1. TiSnF8, sheet: HSEsol computed electronic band gap 6.04 eV
2. Al$_4$As$_3$PO$_{16}$ (#82), under uniaxial strain of -1.5% in the [001] direction: PBE CBM effective mass 0.66 m0
3. Sr$_3$NbRu$_2$O$_9$ (#65), (001) biaxial strain, ε = +1%: revPBE computed electronic band gap 0.00 eV
4. 4H-SiC: r2SCAN (remark: without LO-TO splitting) top zone-centre optical mode 929 cm-1 [measured: SiC (3-layer polytype, F-43m): highest zone-centre phonon = 795 cm⁻¹ (Raman)]
5. BaAu4Bi2 (R-3m), +2% biaxial strain in the (0001) plane: PET-MAD-S 1.6 (machine-learned potential) volume per atom 27.2 Å^3/atom
6. Ti$_2$S$_3$Se (#156): LDA volume per atom 18.0 Å^3/atom
7. SiWO$_4$ (#65), at the lattice parameters of SiGeO$_4$: PBEsol computed electronic band gap 0.00 eV
8. MnCrC$_2$ (#38): r2SCAN electronic density of states near the Fermi level (within about 0.2 eV) 0.433 states/eV per atom, mean Fermi velocity ⟨v$_F$⟩ 3.844 10⁵ m/s
9. WZrS$_4$, nanosheet, at the lattice parameters of WMoS$_4$: HSE06 computed electronic band gap 0.00 eV
10. Li$_3$V$_3$S$_5$Se (#8), (001) biaxial strain, ε = +1.5%: PBEsol unit cell dimension a 17.39 angstrom, b-axis length 3.347 angstrom, c lattice constant 6.202 angstrom, calculated density 3.800 g cm⁻³, mean nearest-neighbor separation 2.379 angstrom, minimum distance from S to its nearest neighbors 2.237 angstrom
11. Hf$_2$VRh (#141): LAK computed electronic band gap 0.00 eV
12. Hf$_4$PtS$_8$TeSe, nanosheet: HSE06@PBE ionization potential (IP) 5.38 eV
13. PtTe$_2$ (#164): revTPSS (remark: doubtful) mean Fermi velocity ⟨v$_F$⟩ 5.382 10⁵ m/s
14. YAlO$_3$ (#74), under uniaxial strain of +0.75% in the [001] direction: AM05 CBM effective mass 0.79 m0
15. Li$_4$CaSe$_2$I$_2$ (#123): PBE+D3 lowest zone-centre optic mode frequency (negative when imaginary) 33.14 cm-1
16. K3Ca2Cl7 (I4/mmm): revPBE+D3(BJ) volume per atom 31.2 Å^3/atom
17. Ti$_3$SiO$_8$ (#12), (001) biaxial strain, ε = +1.6%: LAK computed direct gap E$_g$,dir 1.902 eV
18. TaSSe (#160): r2SCAN+D3(BJ) volume per atom 20.7 Å^3/atom
19. Ag2CuSn (P3m1), at 8 GPa: r2SCAN ΔV/V -7.576 %
20. Mg$_4$STe$_3$ (#115), (001) plane strained biaxially by +1.5%, remaining dimensions unchanged: PET-OMat-S (machine-learned potential) (remark: without LO-TO splitting) top zone-centre optical mode 294 cm-1
21. K$_2$BiSbTe$_4$ (#12): PBEsol CBM effective mass 0.14 m0
22. Ca2GeO4 (P63mc): PBE (remark: doubtful: it includes the strain energy of another functional's geometry) enthalpy of formation -2.27 eV atom⁻¹
23. Mg3Au (P63/mmc), +1.6% biaxial strain in the (0001) plane: PBE volume per atom 21.0 Å^3/atom [measured: unstrained Mg3Au (P63/mmc): volume = 19.72 Å³/atom (diffraction)]
24. ZrAgZnC$_2$ (#119), (001) biaxial strain, ε = -1.6%: PET-OMAD-S (machine-learned potential) (remark: without LO-TO splitting) top zone-centre optical mode 654 cm-1
25. Cr3Mn3Pt2 (P-6m2): MACE-MPA-0 (machine-learned potential) enthalpy of formation -0.16 eV atom⁻¹
26. In4Ga3BN8 (Pm): PBE CBM effective mass 0.07 m0
27. HfSi$_4$C$_5$ (#156): PBEsol volume per atom 11.3 Å^3/atom
28. LaPb$_3$ (#221), at the lattice parameters of LaSn$_3$: PBEsol (remark: doubtful) electronic density of states near the Fermi level (within about 0.2 eV) 0.602 states/eV per atom, mean Fermi velocity ⟨v$_F$⟩ 5.481 10⁵ m/s
29. MgZn$_3$S$_2$Te$_2$ (#156): PBE volume per atom 25.5 Å^3/atom
30. KSb$_2$ (#227): r2SCAN volume per atom 32.3 Å^3/atom
31. Na$_3$As (#225): r2SCAN+D3(BJ) volume per atom 21.4 Å^3/atom [measured: Na3As (P63/mmc): volume = 25.17 Å³/atom (diffraction)]
32. Mg$_4$Hg$_4$S$_5$Se$_3$ (#160): PET-OMat-S (machine-learned potential) lowest zone-centre optic mode frequency (negative when imaginary) 16.20 cm-1